| crystal | space group | system | theory | result | measured |
|---|---|---|---|---|---|
| zinc pyroarsenate | C2/m | at 15 GPa | PBEsol0 | cell volume per atom 10.5 Å3/atom | Zn2As2O7 (C2/c) at ambient pressure: volume 12.13 Å³/atom (240 K, diffraction) |
| beryllium magnesium cadmium selenide (Be3Mg2CdSe6) | C2 | - | DFT (r2SCAN) | effective mass of electrons 0.22 m_e | - |
| RuIr2 | P-3m1 | - | PET-OMAD-S (machine-learned potential) | c44 230.2 GPa; Poisson's ratio (Voigt–Reuss–Hill average) 0.218; polycrystalline longitudinal sound velocity 5.981 km s⁻¹; S-wave velocity of the polycrystalline material 3.591 km s⁻¹; Debye temperature ΘD from the average sound velocity 492.8 K | - |
| Ag-In compound Ag2In | Immm | - | optPBE-vdW | cell volume per atom 20.1 Å3/atom | - |